Simulation summary

FeMnF6 (C2/c, No. 15)
functional: a study of an altermagnet's splitting in HSE06 (with r2SCAN+U's k-mesh correction)
remark: from a coarse k-mesh
mean altermagnetic splitting in HSE06: 0.073 eV

Al2S3 (P-31m, No. 162), non-spin-polarized
functional: r2SCAN+rVV10
volume: 20.4 Å³/atom

BeCO3 (R-3c)
functional: hybrid DFT (HSE06)
calculated least direct gap: 6.79 eV

Zn2La (Imma, No. 74)
functional: the RPA on formation and cohesion (on r2SCAN's orbitals)
formation energy by the RPA: -0.35 eV per atom
experimental value: formation enthalpy -101 kJ/mol (give or take 0.061, at 298 K, by solution calorimetry in tin)

ThCr2O4 (I41/a, No. 88)
functional: r2SCAN+U
largest atomic moment: 2.92 μB
magnetisation: 0.00 T
lead of parallel spins over the best other order: -218 meV per magnetic atom

La2Ge2VN5 (P-421m, No. 113)
functional: DFT (r2SCAN)
net moment: 0.00 μB/atom

NbMg2N3 (P42/mnm, No. 136)
functional: DD-r2SCANH with spin-orbit coupling
excess of the least direct gap over the band gap by DD-r2SCANH: 0.05 eV

InSi (Cmc21, No. 36)
functional: DFT (r2SCAN)
calculated band gap: 0.00 eV

Cr6La6O17 (2 0 1) (C2, No. 5)
functional: r2SCAN+U
surface energy: 1.51 J/m2

Al3Cu8Ti5 (Pm-3m, No. 221)
functional: DFT (r2SCAN)
shear modulus: 57.5 GPa
Young's modulus: 152 GPa

BN (Amm2, No. 38)
functional: DFT (r2SCAN)
shear modulus: 65 GPa
Young's modulus: 163 GPa
experimental value: BN (cubic (c-BN), F-43m): shear modulus 405 GPa; BN (hexagonal, P63/mmc): Young's modulus 35 GPa (ceramic, hot-pressed, perpendicular direction)

FeCrP (P-62m, No. 189)
functional: DFT (r2SCAN)
bulk modulus: 167 GPa

W7Ge3 (P42/m, No. 84)
functional: DFT (r2SCAN)
energy of formation: 0.29 eV/atom

FeCoHoCl7 (P-1, No. 2)
functional: r2SCAN+U+rVV10
energy of formation: -1.73 eV/atom

Li5B7H26 (P21/c, No. 14)
functional: DFT (r2SCAN)
volume: 8.2 Å³/atom

Hf7Fe6Ge6H8 (I4/mmm)
functional: DFT (r2SCAN)
remark: the magnetic order is undecided
net moment: 0.21 μB/atom

delafossite NbCuN2 (01-12)
functional: DFT (r2SCAN)
surface energy: 0.66 J/m2

MoCsO3F (P-421m, No. 113)
functional: r2SCAN+rVV10
net moment: 0.00 μB/atom

Ga4Fe2Mg3Te12 (I-42m, No. 121)
functional: r2SCAN+rVV10
volume: 31.2 Å³/atom

Y2MgCo5Ni4 (R3m)
functional: DFT (r2SCAN)
calculated band gap: 0.00 eV

VLaS4 (P-1, No. 2)
functional: r2SCAN+rVV10
volume: 21.4 Å³/atom

Er2Fe17H (R-3m)
functional: DFT (r2SCAN)
remark: 4f moments left out
largest atomic moment: 2.90 μB
magnetisation: 1.95 T
size of the spin polarisation at Fermi level: 49 %
lead of parallel spins over the best other order: 142 meV per magnetic atom

WAl2O6 (P-31m, No. 162)
functional: r2SCAN+U
net moment: 0.00 μB/atom

BaRaGe (F-43m, No. 216)
functional: DFT (r2SCAN)
energy of formation: -0.52 eV/atom